Calculated properties

Re4S4Te3Se (R3m) ((0001) biaxial strain, ε = +0.5%) was studied in GGA-PBEsol (remark: without LO-TO splitting), where its highest optical phonon frequency at Γ equals 453 cm⁻¹.
Ag2HgSe4 (I41/a) was studied in rMS-RPBEl, where its V/N equals 25.3 A^3/atom.
Within PET-OMat-S (machine-learned potential), SnSi2 (I-4m2) ((001) biaxial strain, ε = +2%) is found to have a V/N of 25.7 A^3/atom.
Within PET-OMat-S (machine-learned potential), Hf2ZrRuN4 (P4mm) is found to have a minimum optical phonon frequency ω_min at the Γ point (imaginary modes negative) of 95.04 cm⁻¹.
zinc orthovanadate (Zn3V2O8) (P-1) (at 15 GPa) was studied in Hartree-Fock (remark: without LO-TO splitting), where its highest optical phonon frequency at Γ equals 1050 cm⁻¹.
Within r²SCAN+rVV10, ZrNiZnAl (P-6m2) is found to have a calculated bandgap of 0.00 eV.
Within PBEsol+SOC, VW (Pm-3m) is found to have a V/N of 14.1 A^3/atom.
Within HSE, CaGaAsO (P63mc) (lattice parameters set to CaAlAsO values) is found to have a calculated bandgap of 2.47 eV.
Within GGA-PBEsol, CsBrF2 (Pnnm) (+0.5% biaxial strain in the (010) plane) is found to have a static k value of 6.0.
When SrGa4O7 (C2/c) is measured, a = 13.462, b = 9.22, c = 5.708 Å (powder XRD, on the paper's own axes). SrGa4O7 (C2/c) (+1.5% uniaxial strain along [010]) was studied in r²SCAN, where its a equals 13.42 Å, its unit-cell parameter b equals 9.352 Å, its lattice parameter c equals 5.694 Å, its theoretical density equals 4.623 g/cm³, its ⟨dNN⟩ equals 1.881 Å and its shortest center-to-vertex distance in the Ga coordination polyhedron equals 1.803 Å.
Within LDA, AuZn5 (P-62m) (at 7.5 GPa) is found to have a V/N of 13.1 A^3/atom.
LuCuOS (P4/nmm) (at 5 GPa) was studied in r²SCAN, where its minimum optical phonon frequency ω_min at the Γ point (imaginary modes negative) equals 55.64 cm⁻¹, its average ε∞ equals 6.734 and its direction-averaged n(0) equals 2.595.
KCoS2 (R3m) was studied in mBEEF, where its conduction-band effective mass equals 0.62 m0.
Within PET-OMAD-S (machine-learned potential), B3 aluminum antimonide ((110) biaxial strain, ε = +1.5%) is found to have a strain energy of 4.327 meV per atom and an average of the two in-plane principal stresses (tension taken as positive) of 1.611 GPa.
Y2Sc6N (Fm-3m) was studied in HSE, where its density of states within about 0.2 eV of the Fermi energy equals 1.231 states/eV per atom.
Within HSE, TiCu3 (Fm-3m) is found to have a minimum optical phonon frequency ω_min at the Γ point (imaginary modes negative) of 147.0 cm⁻¹.
cubic perovskite BaNbO3 was studied in GGA-PBEsol, where its density of states within about 0.2 eV of the Fermi energy equals 0.243 states/eV per atom, its Hill shear modulus equals 96.59 GPa, its E_Hill equals 247.3 GPa, its elastic stiffness constant C11 equals 352.3 GPa, its elastic stiffness constant C12 equals 105.2 GPa and its elastic stiffness constant C44 equals 81.87 GPa.
Within r²SCAN, Au2Al2Se3Te (C2) (at 6 GPa) is found to have a static k value of 13.5.
Within r²SCAN+D3(BJ), AuPSeS (P1) (remark: doubtful: the gap is so narrow that the bands may be inverted) is found to have a directional harmonic mean hole mass ⟨1/mh*⟩⁻¹ of 0.704 m0.
In experiments on BiSBr (Pnma), the smallest direct gap is 1.97 eV (nanostructure, diffuse reflectance). Within LDA, bismuth sulfobromide (BiSBr) (P21/m) ((100) in-plane biaxial strain of +1.6%, no out-of-plane cell relaxation) is found to have a calculated smallest valence-to-conduction band gap at the same k-point of 1.747 eV.
Within GGA-PBEsol, ordered GeS0.5Te0.5 (I-42d) is found to have a minimum optical phonon frequency ω_min at the Γ point (imaginary modes negative) of -78.04 cm⁻¹.
Within HSE, cesium lead bromide (CsPbBr3) (R-3c) ((0001) biaxial strain, ε = +3%) is found to have a calculated smallest valence-to-conduction band gap at the same k-point of 2.612 eV, a strain energy of 6.665 meV per atom and an average of the two in-plane principal stresses (tension taken as positive) of 0.860 GPa.
LaY2Cu3O6 (C2/m) was studied in HSE, where its average distance between Y and its 6 nearest neighbours equals 2.289 Å and its average distance between La and its 6 nearest neighbours equals 2.424 Å.
Within LDA, HgSnAs2 (I-42d) is found to have a minimum optical phonon frequency ω_min at the Γ point (imaginary modes negative) of 24.92 cm⁻¹.